Computed values

When NaAgBr6 (R-3) is calculated with PBEsol (remark: without LO-TO splitting), the highest zone-center phonon is 205 cm⁻¹.
We ran r2SCAN on B2NP (#156) (+3% biaxial strain parallel to (11-20), zero out-of-plane strain) and found that its energy relative to the unstrained cell is 27.45 meV/atom and its mean in-plane stress, positive in tension is 15.62 GPa.
We ran MACE-MPA-0 (machine-learned potential) on AuPd2SbSn (#156) and found that its bulk modulus is 97 GPa.
We ran r2SCAN on NbSbP2O10 (P4mm) (+1.6% biaxial strain in the (001) plane, other dimensions held) and found that its energy relative to the unstrained cell is 7.892 meV/atom and its mean in-plane stress, positive in tension is 6.567 GPa.
When Co2P2Y (#139) is calculated with PBEsol, the volume is 13.4 Å³ per atom.
We ran MACE-MPA-0 (machine-learned potential) on Ti3MoC2N2 (Cmmm) and found that its volume is 9.9 Å³ per atom.
When AuPtTi2 (#65) is calculated with r2SCAN, the electron-phonon coupling constant λ is 0.576 and the electrons' mean free path at 300 K is 3.545 nm.
We ran PBEsol on FLuSe (#129) and found that its volume is 16.4 Å³ per atom.
We ran r2SCAN on F6H3InTl2 (#12) and found that its formation energy is -1.75 eV per atom.
We ran BEEF-vdW on Ti5MoN6 (P-62m) and found that its volume is 9.9 Å³ per atom.
We ran PBEsol on N4TiVW2 (#38) and found that its bulk modulus is 369 GPa.
We ran r2SCAN on Ti4Ta4SiGe3 (Amm2) (on the lattice of Zr4Ta4SiGe3) and found that its lowest optical phonon at the zone centre (negative if imaginary) is -45.88 cm⁻¹.
When InSn (#123) (-1% axial strain in the [100] direction) is calculated with SevenNet-0 (machine-learned potential), the volume is 27.7 Å³ per atom.
When argutite (germanium oxide) is calculated with HSE06 (remark: without LO-TO splitting), the highest zone-center phonon is 866 cm⁻¹. Measurements on it find a highest zone-centre phonon of 870 cm⁻¹ (rutile, single crystal, B2g, Raman).
We ran PBEsol on Pb3CdSnS5 (R3m) (-1% uniaxial strain along [0001]) (remark: without LO-TO splitting) and found that its highest zone-center phonon is 242 cm⁻¹.
We ran SOGGA on Cu2HgSSeSiTe2 (#8) (+1.2% [001]/[010] shear strain) (remark: without LO-TO splitting) and found that its highest zone-center phonon is 453 cm⁻¹.
When Hf3Se6TaTe2 (#10) is calculated with MS-B86bl, the calculated band gap is 0.00 eV.
When Rb2CdF2Br2 (I4/mmm) is calculated with BEEF-vdW, the volume is 28.1 Å³ per atom.
When Ti3Mo2Rh (P4/mmm) is calculated with r2SCAN, the density is 7.922 g/cm³, the mean distance to the nearest neighbour is 2.706 Å, the lattice constant a is 3.118 Å, the lattice constant c is 9.455 Å and the mean distance from the Ti site to its 14 nearest neighbours is 2.889 Å.
We ran PBEsol on beta-silicon nitride (#176) (+1% axial strain in the [0001] direction) (remark: without LO-TO splitting) and found that its highest zone-center phonon is 1031 cm⁻¹. In experiments on unstrained Si3N4 (P63/m), the highest zone-centre phonon is 1047 cm⁻¹ (Raman).
We ran PBEsol on HfTaW (#74) and found that its lowest optical phonon at the zone centre (negative if imaginary) is 106.8 cm⁻¹, its electron-phonon coupling constant λ is 0.410 and its electrons' mean free path at 300 K is 4.668 nm.
When YCd2 (P6/mmm) is calculated with BEEF-vdW, the density of states within about 0.2 eV of the Fermi level is 0.767 states/eV per atom and the mean Fermi velocity is 5.083 10⁵ m/s.
When MgHfSe3 (R-3) is calculated with PBEsol, the hole mass (harmonic mean over directions) is 0.347 m_e, the shear modulus (Hill average) is 28.99 GPa, the Young's modulus (Hill average) is 75.66 GPa, the elastic constant C11 is 104.4 GPa and the elastic constant C12 is 46.25 GPa.
When BaIO6Tl (#149) is calculated with HISS+SOC, the volume is 16.4 Å³ per atom.
We ran r2SCAN on AsCa3GaO3 (#194) (remark: doubtful) and found that its mean electronic relative permittivity is 5.574 and its long-wavelength refractive index (mean over directions) is 2.361.
We ran PBEsol on RuWO4 (I41md) and found that its bulk modulus is 272 GPa.
When ReTa4 (#166) is calculated with PBEsol, the volume is 16.9 Å³ per atom.
When NaNO2 (Imm2) is calculated with PBEsol, the formation energy is -0.96 eV per atom. In the lab, it shows a formation enthalpy of -86.6 kcal/mol (298 K).
When Ti2VNi (P4/mmm) is calculated with vdW-DF-cx, the calculated band gap is 0.00 eV.
We ran PBEsol on AuHfTi (#164) and found that its elastic constant C33 is 275.9 GPa, its elastic constant C44 is 36.44 GPa, its Drude plasma energy (mean over directions) is 3.468 eV, its Drude plasma energy (in the basal plane) is 3.370 eV, its Drude plasma energy (along c) is 3.656 eV and its resistivity times mean free path, ρλ (mean over directions) is 12.18 10⁻¹⁶ Ω m².
We ran HSE06 on C2TaTi3 (#6) (cell parameters taken from HfTi3C2) and found that its density of states within about 0.2 eV of the Fermi level is 0.557 states/eV per atom.
When Al4Ir6TaV (#139) is calculated with PBEsol, the volume is 13.8 Å³ per atom.